Benchmark for Rb3Au7 (Cmmm)

Volume. Calculations give 26.94 Å³/atom with r2SCAN+rVV10, 27.55 Å³/atom with r²SCAN, 28.65 Å³/atom with GGA-PBE, 26.84 Å³/atom with GGA-PBEsol and 27.05 Å³/atom with HSEsol. In the lab it is 26.86 Å³/atom (diffraction) and 26.89 Å³/atom (diffraction).